| formula | space group | case | lab value | theory | remark | result |
|---|---|---|---|---|---|---|
| CuAlGaS3Br | Cm | +4.5% shear strain between [001] and [010] | - | HISS | - | theoretical bandgap 3.0 eV |
| rhombohedral lead magnesium platinum telluride (Pb3MgPtTe5) | R3m | - | - | BEEF-vdW | - | DOS near EF (about ±0.2 eV) 0.390 states/eV per atom |
| BaO2 | Fm-3m | - | BaO2 (I4/mmm): formation enthalpy = -629.7 kJ/mol, or -2.175 eV/atom (298 K) | DFT-PBEsol | doubtful: a missing or small moment may come from starting with too little spin, or none | formation enthalpy -1.1 eV/atom |
| cinnabar cadmium telluride | P3121 | - | CdTe (F-43m): volume = 34.01 Å³/atom (diffraction) | Stillinger-Weber (force field) | - | cell volume per atom 32 Å3/atom |
| rhombohedral tantalum zirconium tungsten carbide (Ta2ZrWC3) | R3m | - | - | PET-OMat-S (machine-learned potential) | - | c11 441.7 GPa; c12 150.6 GPa; c13 168.2 GPa; c33 446.0 GPa; c44 -9.05 GPa |
| tetragonal Ni5SbTe2 | I4/mmm | - | - | r²SCAN+rVV10 | without LO-TO splitting | maximum zone-center phonon frequency (no LO-TO splitting) 267 1/cm |
| orthorhombic indium gallium phosphide (InGa2P3) | Cmc21 | - | - | DFT-r2SCAN | - | lowest Γ-point phonon frequency excluding acoustic modes (imaginary reported as negative) 55.72 1/cm; orientation-averaged phonon thermal conductivity at room temperature 47.77 W/mK; average κL at room temperature (isotopically pure) 49.27 W/mK |
| zinc-blende aluminum nitride | - | uniaxial strain ε = -1.5% along [111] | unstrained AlN (P63mc): volume = 10.43 Å³/atom (diffraction) | PBEsol+D3(BJ) | - | cell volume per atom 10 Å3/atom |
| tetragonal intermetallic HfTiMoCu | P4mm | - | - | DFT-r2SCAN | - | DOS near EF (about ±0.2 eV) 0.879 states/eV per atom; ⟨vF⟩ 3.658 10⁵ m/s; directionally averaged bare plasma frequency 4.709 eV; Drude ħω_p (ab-plane component) 4.807 eV; c-axis Drude plasma frequency 4.506 eV; orientationally averaged ρλ figure of merit 9.344 10⁻¹⁶ Ω m² |
| tetragonal barium nickel phosphide (BaNi2P2) | I4/mmm | +3.6% (001) biaxial strain | - | DFT-PBEsol | - | lowest Γ-point phonon frequency excluding acoustic modes (imaginary reported as negative) 40.44 1/cm |
| tetragonal AlBAs2 | P-4m2 | -2% (100) biaxial strain | - | mBJ | - | theoretical bandgap 0.9 eV |
| monoclinic Zn3CdHg2Se4Te2 | Cm | - | - | MACE-MPA-0 (machine-learned potential) | - | formation enthalpy -0.4 eV/atom |
| monoclinic intermetallic Ir2CuZn | C2/m | - | - | PBEsol+SOC | - | theoretical bandgap 0.0 eV |
| monoclinic strontium thorium lithium sulfide (Sr2ThLi2S5) | C2/m | - | - | r²SCAN+D4 | - | formation enthalpy -2.2 eV/atom |
| α-magnesium antimonide | - | uniaxial strain ε = +1.5% along [0001] | unstrained Mg3Sb2 (P-3m1): band gap = 0.82 eV (0 K) | PBE0 | - | theoretical bandgap 1.3 eV |
| tetragonal intermetallic Mg3PdZn2 | P4/mmm | - | - | vdW-DF3-opt2 | doubtful: it includes the strain energy of another functional's geometry | formation enthalpy -0.3 eV/atom |
| orthorhombic Cs2MgI3Br | Immm | - | - | vdW-DF-C09 | - | electron effective mass 0.41 mₑ |
| Ba2LaRuO6 | P-1 | at 4 GPa | - | DFT-r2SCAN | not the ground state; without LO-TO splitting | maximum zone-center phonon frequency (no LO-TO splitting) 765 1/cm |
| tetragonal intermetallic FePdPt2 | P4/mmm | uniaxial strain ε = -1.5% along [110] | - | DFT-PBEsol | - | net magnetization 1.1 μB/atom |
| Na2CdCl2Br2 | I4/mmm | - | - | DFT-PBEsol | without LO-TO splitting | maximum zone-center phonon frequency (no LO-TO splitting) 267 1/cm |
| chalcopyrite copper gallium disulfide | - | +0.75% (001) biaxial strain | unstrained CuGaS2 (chalcopyrite, I-42d): highest zone-centre phonon = 372 cm⁻¹ (Raman spectroscopy) | DFT-PBEsol | without LO-TO splitting | maximum zone-center phonon frequency (no LO-TO splitting) 353 1/cm |
| hexagonal intermetallic LaAl | P63/mmc | - | - | DFT (LDA) | doubtful | DOS near EF (about ±0.2 eV) 0.893 states/eV per atom |
| trigonal intermetallic Mg3Pd4Al2 | P-3m1 | - | - | BEEF-vdW | - | DOS near EF (about ±0.2 eV) 0.377 states/eV per atom |
| NiPtSn2 | P-3m1 | - | - | SevenNet-0 (machine-learned potential) | - | Hill shear modulus 21.02 GPa; VRH Young's modulus 59.47 GPa; c11 129.1 GPa; c12 107.7 GPa; c13 101.7 GPa; c33 173.3 GPa |